compound & space group & system & method & remark & result & measured \\
\hline
Pb$_2$CGe & No. 6 & - & GGA-PBEsol & - & ρ$_{calc}$ 9.558 g cm⁻³; mean NN distance 2.273 Å; lattice parameter a 7.818 Å; unit cell dimension b 2.876 Å; lattice parameter c 7.855 Å; β (conventional cell) 100.9 degrees & - \\
tetragonal titanium dihydride & - & - & GGA-PBEsol & - & ρ$_{calc}$ 3.968 g cm⁻³; mean NN distance 1.895 Å; lattice parameter a 3.177 Å; lattice parameter c 4.135 Å; minimum nearest-neighbour distance for Ti 1.895 Å & density 3.9 g/cm³ (tetragonal), a = 3.163, c = 4.391 Å \\
ZrHgY$_2$O$_6$ & No. 14 & - & GGA-PBE & - & ρ$_{calc}$ 6.163 g cm⁻³; mean NN distance 2.101 Å; lattice parameter a 10.07 Å; unit cell dimension b 5.263 Å; lattice parameter c 5.755 Å; β (conventional cell) 91.75 degrees & - \\
Ta2O5 & C2/m & started as C2 & LDA & - & ρ$_{calc}$ 7.988 g cm⁻³; mean NN distance 1.911 Å; lattice parameter a 7.074 Å; unit cell dimension b 7.546 Å; lattice parameter c 3.778 Å; β (conventional cell) 114.3 degrees & Ta2O5 (phase not stated): density 8.24 g/cm³ \\
NbP & F-43m & - & GGA-PBEsol & - & ρ$_{calc}$ 4.879 g cm⁻³; mean NN distance 2.392 Å; lattice parameter a 5.525 Å; minimum nearest-neighbour distance for Nb 2.392 Å & NbP (tetragonal, I41md): density 6.54 g/cm³ (theoretical density) \\
GaAlN$_2$ & No. 156 & - & GGA-PBEsol & - & ρ$_{calc}$ 4.740 g cm⁻³; mean NN distance 1.911 Å; lattice parameter a 3.147 Å; lattice parameter c 15.28 Å; mean distance d$_{avg}$ of the 4 nearest atoms from the Al site 1.905 Å & - \\
Ca6N2SbAs & Fm-3m & -2.4% biaxial strain in the (110) plane & GGA-PBE & - & ρ$_{calc}$ 3.575 g cm⁻³; mean NN distance 2.566 Å; distance from arsenic to the closest atom in its first coordination shell 3.329 Å; longest As bond length in the first coordination shell 3.447 Å; (110) out-of-plane strain 1.044 % & - \\
MgFeTe2 & P-4m2 & - & GGA-PBEsol & not the ground state & ρ$_{calc}$ 4.622 g cm⁻³; mean NN distance 2.653 Å; lattice parameter a 4.403 Å; lattice parameter c 6.216 Å; mean distance d$_{avg}$ of the 4 nearest atoms from the Fe site 2.608 Å & - \\
FePd$_3$ & No. 166 & - & GGA-PBEsol & - & ρ$_{calc}$ 11.14 g cm⁻³; mean NN distance 2.620 Å; lattice parameter a 2.720 Å; lattice parameter c 26.18 Å; mean distance d$_{avg}$ of the 12 nearest atoms from the Pd site 2.722 Å & - \\
tungsten mononitride (WN) & No. 12 & - & GGA-PBEsol & - & ρ$_{calc}$ 15.37 g cm⁻³; mean NN distance 2.066 Å; lattice parameter a 4.082 Å; unit cell dimension b 3.925 Å; lattice parameter c 5.447 Å; β (conventional cell) 101.7 degrees & WN (phase not stated): density 15940 kg/m³ \\
gallia (Ga$_2$O$_3$) & No. 115 & - & GGA-PBEsol & - & ρ$_{calc}$ 5.511 g cm⁻³; mean NN distance 2.022 Å; lattice parameter a 3.413 Å; lattice parameter c 4.848 Å; mean distance d$_{avg}$ of the 6 nearest atoms from the Ga site 2.057 Å & Ga2O3 (α, R-3c): density 6.44 g/cm³ (X-ray density) \\
fcc cobalt metal & - & - & GGA-PBEsol & - & ρ$_{calc}$ 9.440 g cm⁻³; mean NN distance 2.447 Å; lattice parameter a 3.461 Å; mean distance d$_{avg}$ of the 12 nearest atoms from the Co site 2.447 Å & density 8.8 g/cm³ (fcc, 298 K), a = 3.545 Å (α, fcc, above 422 C) \\
Ni$_2$YP$_2$C & No. 139 & - & GGA-PBE & - & ρ$_{calc}$ 5.744 g cm⁻³; mean NN distance 2.038 Å; lattice parameter a 3.709 Å; lattice parameter c 11.78 Å; mean radius of the first coordination shell around the phosphorus site 1.721 Å & - \\
ZrNbC$_2$ & No. 166 & - & GGA-PBE & - & ρ$_{calc}$ 7.153 g cm⁻³; mean NN distance 2.277 Å; lattice parameter a 3.240 Å; lattice parameter c 15.95 Å; mean distance d$_{avg}$ of the 6 nearest atoms from the Nb site 2.259 Å & - \\
W2MoSe9 & Cmmm & - & GGA-PBE & - & ρ$_{calc}$ 4.950 g cm⁻³; mean NN distance 2.473 Å; lattice parameter a 9.622 Å; unit cell dimension b 16.65 Å; lattice parameter c 4.917 Å; mean distance d$_{avg}$ of the 2 nearest atoms from the Se site 2.484 Å & - \\
AuInO & No. 123 & - & LDA & - & ρ$_{calc}$ 10.92 g cm⁻³; mean NN distance 2.318 Å; lattice parameter a 3.269 Å; lattice parameter c 4.664 Å; mean distance d$_{avg}$ of the 4 nearest atoms from the Au site 2.312 Å & - \\
C15 ScIr2 & Fd-3m & -0.8% biaxial strain in the (110) plane & GGA-PBE & - & ρ$_{calc}$ 14.18 g cm⁻³; mean NN distance 2.748 Å; distance from iridium to the closest atom in its first coordination shell 2.597 Å; longest Ir bond length in the first coordination shell 2.635 Å; (110) out-of-plane strain 0.628 % & - \\
Al$_2$BAs$_3$ & No. 156 & - & r²SCAN & - & ρ$_{calc}$ 4.032 g cm⁻³; mean NN distance 2.273 Å; lattice parameter a 3.796 Å; lattice parameter c 19.11 Å; mean radius of the first coordination shell around the arsenic site 2.337 Å & - \\
ZnCdMg$_2$O$_4$ & No. 156 & P3m1 order with 20% unlike pairs & GGA-PBE & - & ρ$_{calc}$ 4.508 g cm⁻³; mean NN distance 2.014 Å; lattice parameter a 3.364 Å; lattice parameter c 21.83 Å & - \\
Ni$_4$SiGe & No. 187 & - & GGA-PBEsol & - & ρ$_{calc}$ 8.417 g cm⁻³; mean NN distance 2.323 Å; lattice parameter a 3.923 Å; lattice parameter c 4.965 Å; mean radius of the first coordination shell around the nickel site 2.515 Å & - \\
CuSnO$_2$ & No. 8 & - & rev-vdW-DF2 & - & ρ$_{calc}$ 6.029 g cm⁻³; mean NN distance 1.966 Å; lattice parameter a 5.872 Å; unit cell dimension b 4.194 Å; lattice parameter c 9.637 Å; β (conventional cell) 95.89 degrees & - \\
KSe3I & R3m & - & GGA-PBEsol & - & ρ$_{calc}$ 3.669 g cm⁻³; mean NN distance 2.758 Å; lattice parameter a 7.849 Å; lattice parameter c 10.25 Å; mean radius of the first coordination shell around the selenium site 2.438 Å & - \\
HfWO$_4$ & No. 65 & - & GGA-PBE & - & ρ$_{calc}$ 9.643 g cm⁻³; mean NN distance 2.042 Å; lattice parameter a 6.830 Å; unit cell dimension b 6.993 Å; lattice parameter c 3.074 Å; mean distance d$_{avg}$ of the 6 nearest atoms from the Hf site 2.092 Å & - \\
InAlBi2 & P3m1 & - & GGA-PBE & - & ρ$_{calc}$ 6.354 g cm⁻³; mean NN distance 2.835 Å; lattice parameter a 4.681 Å; lattice parameter c 7.709 Å; mean distance d$_{avg}$ of the 4 nearest atoms from the Bi site 2.876 Å & - \\